We ran HISS on the neutral fluorine vacancy (3-fold site) in rubidium difluoroiodate (RbIO2F2) in No. 29 (24 atoms per supercell) and found that its theoretical largest energy gap near the Fermi level is 2.321 eV, its theoretical highest occupied to lowest unoccupied eigenvalue gap is 2.321 eV, its total spin moment ms of the cell is 1 μB and its largest atomic spin magnetic moment is 0.143 μB. We ran DFT (LDA) on AlInAg2Te4 in No. 82 and found that its theoretical largest energy gap near the Fermi level is 0.471 eV and its theoretical highest occupied to lowest unoccupied eigenvalue gap is 0.471 eV. We ran PBE0 on the neutral zinc vacancy in GaCr3Zn2Se8 in No. 166 (28 atoms per supercell) (remark: not the ground state; doubtful: the moment doesn't fit the electron count, so bands are partly filled on this k-mesh) and found that its theoretical largest energy gap near the Fermi level is 0.454 eV, its theoretical highest occupied to lowest unoccupied eigenvalue gap is 0.000 eV, its total spin moment ms of the cell is 16.25 μB and its largest atomic spin magnetic moment is 3.163 μB. We ran DFT-HSE06 on Cl substituting for O in La3YO6 in P-6m2 (1 in 18) and found that its theoretical largest energy gap near the Fermi level is 2.864 eV and its theoretical highest occupied to lowest unoccupied eigenvalue gap is 0.000 eV. We ran HSE12+SOC on ordered Sn0.5Ge0.5Se in No. 8 and found that its theoretical largest energy gap near the Fermi level is 0.411 eV and its theoretical highest occupied to lowest unoccupied eigenvalue gap is 0.411 eV. When substitutional copper on the zinc site in ZnBeS2 in No. 33 (1 out of 8) is calculated with DFT-HSE06, the theoretical largest energy gap near the Fermi level is 3.396 eV, the theoretical highest occupied to lowest unoccupied eigenvalue gap is 0.990 eV, the total spin moment ms of the cell is 1 μB and the largest atomic spin magnetic moment is 0.546 μB. We ran MN12-SX on a neutral Cu-on-P antisite (7-fold site) in Ca3Mg2Cu2P4 in P-3m1 (33-atom cell) and found that its theoretical largest energy gap near the Fermi level is 0.402 eV and its theoretical highest occupied to lowest unoccupied eigenvalue gap is 0.402 eV. We ran HISS on substitutional arsenic on the phosphorus site in Na2FrP in No. 59 (1 out of 8) and found that its theoretical largest energy gap near the Fermi level is 0.854 eV and its theoretical highest occupied to lowest unoccupied eigenvalue gap is 0.854 eV. When Sn substituting for Mg in MgC2 in P42/mnm (1 in 8) is calculated with RS-DDH (remark: doubtful), the theoretical largest energy gap near the Fermi level is 2.039 eV. We ran HSE06+D3 on Ga9TeSe5S3 in P31m (middle pair) and found that its theoretical largest energy gap near the Fermi level is 1.761 eV and its theoretical highest occupied to lowest unoccupied eigenvalue gap is 1.761 eV. We ran DFT-HSE06 on a neutral copper-on-sulfur antisite defect in CuLaBaS2Se in No. 63 (36 atoms per supercell) and found that its theoretical largest energy gap near the Fermi level is 2.169 eV and its theoretical highest occupied to lowest unoccupied eigenvalue gap is 0.000 eV. When Te substituting for Hg in β-HgS in F-43m (1 in 16) is calculated with HISS (remark: doubtful), the theoretical largest energy gap near the Fermi level is 0.840 eV. Experimentally, HgS (F-43m) has an optical gap of 0.54 eV (film, absorption edge from transmission and reflection). We ran DFT-HSE06 on substitutional lithium on the silicon site in quartz (silica) in No. 154 (Li doping level: 4.17%) and found that its theoretical largest energy gap near the Fermi level is 4.808 eV, its theoretical highest occupied to lowest unoccupied eigenvalue gap is 1.136 eV, its total spin moment ms of the cell is 3 μB and its largest atomic spin magnetic moment is 0.711 μB. In the lab, undoped SiO2 (α-quartz, P3121) shows a band gap of 8.9 eV. We ran HSE06+D3(BJ) on substitutional rhenium on the molybdenum site (next to 3 S and 3 Se) in MoSSe in No. 156 (1 out of 12) and found that its theoretical largest energy gap near the Fermi level is 0.439 eV, its theoretical highest occupied to lowest unoccupied eigenvalue gap is 0.000 eV, its total spin moment ms of the cell is 1 μB and its largest atomic spin magnetic moment is 0.397 μB. As measured, MoSSe (Janus 1H monolayer, P3m1) has an optical gap of 1.75 eV (monolayer, 77 K, photoluminescence). When substitutional indium on the gallium site (next to 2 As and 2 P) in Al4Ga2P3As3 in No. 25 (1 out of 4) is calculated with r2SCANh, the theoretical largest energy gap near the Fermi level is 2.112 eV and the theoretical highest occupied to lowest unoccupied eigenvalue gap is 2.112 eV. When GdBiO3 in Cm is calculated with DD-RSH-CAM, the theoretical largest energy gap near the Fermi level is 4.773 eV, the theoretical highest occupied to lowest unoccupied eigenvalue gap is 4.773 eV and the largest atomic spin magnetic moment is 6.972 μB. When GdBiO3 (fluorite-type cubic, Fm-3m) is measured, the band gap is 2.25 eV (powder, UV-Vis diffuse reflectance). We ran r2SCAN+D4 on P substituting for O (1-fold site) in ZnSeO3 in Pnma (8.33% P) and found that its theoretical largest energy gap near the Fermi level is 1.032 eV and its theoretical highest occupied to lowest unoccupied eigenvalue gap is 1.032 eV. We ran DFT-HSE06 on the neutral magnesium vacancy (site 3 of 3) in ordered Mg0.75Zn0.25O in No. 12 (32 atoms per supercell) and found that its theoretical largest energy gap near the Fermi level is 3.181 eV, its theoretical highest occupied to lowest unoccupied eigenvalue gap is 0.304 eV, its total spin moment ms of the cell is 0.000 μB and its largest atomic spin magnetic moment is 0.372 μB. When the neutral selenium vacancy (site 3 of 3) in ordered ZnS0.625Se0.375 in No. 160 (48 atoms per supercell) is calculated with DFT-HSE06, the theoretical largest energy gap near the Fermi level is 2.359 eV and the theoretical highest occupied to lowest unoccupied eigenvalue gap is 2.359 eV. When substitutional gallium on the titanium site (site 2 of 2) in Ruddlesden–Popper Ti3Sr4O10 (Ga doping level: 16.7%) is calculated with DFT-HSE06 (remark: doubtful: the cells may be in different spin or electronic states, so their differences needn't come from the stated change), the theoretical largest energy gap near the Fermi level is 2.885 eV. When Ti3Sr4O10 (I4/mmm) is measured, the band gap is 3.39 eV (film, 49.3 nm, in the basal plane, ellipsometry and reflectivity). When Ti3SiO8 in No. 8 is calculated with B1WC, the theoretical largest energy gap near the Fermi level is 4.161 eV and the theoretical highest occupied to lowest unoccupied eigenvalue gap is 4.161 eV. We ran DFT-HSE06 on S substituting for O (site 4 of 4) in La2ZnO4 in C2/m (6.25% S) and found that its theoretical largest energy gap near the Fermi level is 4.336 eV and its theoretical highest occupied to lowest unoccupied eigenvalue gap is 4.336 eV. When monoclinic tungsten(VI) oxide in No. 14 is calculated with DFT-HSE06 (remark: doubtful), the theoretical largest energy gap near the Fermi level is 2.897 eV and the theoretical highest occupied to lowest unoccupied eigenvalue gap is 2.897 eV. Experiment gives it a band gap of 2.7 eV (indirect). When a neutral Sb-on-Cu antisite in Gd3Cu3Sb4 in I-43d (40-atom cell) is calculated with DFT-HSE06 (remark: doubtful), the theoretical largest energy gap near the Fermi level is 0.520 eV.